Simulation summary

| Formula | Space group | System | Method | Remark | Result | experiment |
|---|---|---|---|---|---|---|
| MgNpRuO6 | P-31c | - | r²SCAN | - | heat of formation -2.35 eV per atom | - |
| Co<sub>4</sub>Fe<sub>5</sub>Ge (0001) | R-3m, #166 | - | r²SCAN | - | E<sub>surf</sub> 2.22 J/m^2 | - |
| WO<sub>3</sub> | P6<sub>3</sub>cm, #185 | - | HSEsol | - | heat of formation -2.16 eV per atom | WO3 (monoclinic, P21/c): formation enthalpy -842.7 kJ/mol (298 K) |
| Mn6CoGe | Amm2 | (122) surface | r²SCAN | - | E<sub>surf</sub> 1.54 J/m^2 | - |
| TaNi<sub>2</sub>Si | Imm2, #44 | - | r²SCAN | - | heat of formation -0.53 eV per atom | - |
| InPt<sub>4</sub>Y | C2/m, #12 | - | r²SCAN | - | V/N 18.8 Å³ per atom | - |
| TeS<sub>7</sub> | P2<sub>1</sub>/c, #14 | light: 450, lifetime: 1, gap: HSE06, bands: semilocal, shift: -0.3 | AMSET (on r2SCAN's bands) | with an input set by hand | electron drift mobility in the PV cell 15.9 cm²/(V s); hole mobility μ<sub>p</sub> in the solar cell 4.5 cm²/(V s) | - |
| Li<sub>4</sub>O<sub>3</sub> | R3m, #160 | - | r²SCAN | the magnetic order is undecided | net spin moment 0.03 Bohr magnetons per atom | - |
| AlLiH<sub>4</sub> | Pbcn, #60 | - | r²SCAN | - | calculated density 1.25 g/cm^3; formation energy with respect to competing phases 8 meV atom⁻¹; cohesive energy of the solid 2.64 eV per atom | AlLiH4 (P21/c): density 0.917 g/cm³ (relative density), cohesive energy 1472.7 kJ/mol, or 2.5439 eV per atom (298 K) |
| SiB<sub>20</sub>P<sub>20</sub> | I4<sub>1</sub>md, #109 | - | r²SCAN | - | calculated density 2.96 g/cm^3; formation energy with respect to competing phases 15 meV atom⁻¹; cohesive energy of the solid 5.24 eV per atom | - |
| BeMg<sub>4</sub>Li<sub>2</sub>Se<sub>6</sub> | I-4, #82 | - | HSEsol | - | theoretical VBM–CBM gap 3.11 eV | - |
| YVO3 | Pnma | - | HSE | - | V/N 11.2 Å³ per atom | volume 11.14 Å³/atom (diffraction) |
| wurtzite LiBr | - | - | r²SCAN | - | heat of formation -1.74 eV per atom | LiBr (NaCl type, Fm-3m): formation enthalpy -83.9 kcal/mol, or -1.82 eV/atom (298 K) |
| ZrOsSi | P-62m | (20-21) surface | r²SCAN | - | WF 4.21 eV | - |
| HfSiF8 | P-4 | - | r2SCAN+rVV10 | - | heat of formation -3.70 eV per atom | - |
| Mo<sub>6</sub>Zr<sub>2</sub>N<sub>3</sub> | Pmma, #51 | - | r²SCAN | - | net spin moment 0.00 Bohr magnetons per atom | - |
| Mn<sub>2</sub>CoNaS<sub>4</sub> | Pmn2<sub>1</sub>, #31 | - | r²SCAN | - | maximum on-site magnetic moment 4.04 Bohr magnetons; saturation magnetization 0.41 T; ferromagnetic stabilization energy relative to the lowest competing magnetic order -181 meV per magnetic atom | - |
| SnCo<sub>6</sub>La<sub>12</sub> | Im-3, #204 | double counting: fixed, bands: pbesol, kelvin: 600 | PBEsol+DMFT at 600 K with a fixed double counting, paramagnetic | - | paramagnetic DMFT band gap 0.0 eV; effective mass enhancement from dynamical mean-field theory 1.21; Sommerfeld coefficient γ per formula unit from DMFT 25.3 mJ/(mol K²); maximum persistent local moment μ<sub>loc</sub> (one Cartesian component, paramagnetic DMFT) 0.18 Bohr magnetons; largest unscreened (instantaneous) local moment along one axis within DMFT 1.44 Bohr magnetons | - |
| CrInBr<sub>7</sub> | P-1, #2 | - | r2SCAN+U+rVV10 | - | formation energy with respect to competing phases 11 meV atom⁻¹ | - |
| GaSb<sub>3</sub>O<sub>6</sub> | P6<sub>3</sub>/mcm, #193 | - | r2SCAN+rVV10 | - | heat of formation -1.40 eV per atom | - |
| MgBaO<sub>2</sub> (001) | Pnma, #62 | - | r²SCAN | - | E<sub>surf</sub> 0.62 J/m^2 | - |
| TiAlS<sub>3</sub> | I4<sub>1</sub>/amd, #141 | - | r2SCAN+rVV10 | - | heat of formation -1.40 eV per atom | - |
| HgFeMoO4 | I-4m2 | - | r2SCAN+U | - | calculated density 4.33 g/cm^3; formation energy with respect to competing phases 93 meV atom⁻¹ | - |
| TaLi<sub>2</sub>O<sub>3</sub> | I4/mmm, #139 | - | r²SCAN | - | calculated density 7.14 g/cm^3; formation energy with respect to competing phases 210 meV atom⁻¹; cohesive energy of the solid 5.73 eV per atom; electronic DOS g(E<sub>F</sub>) 0.11 per eV per atom | - |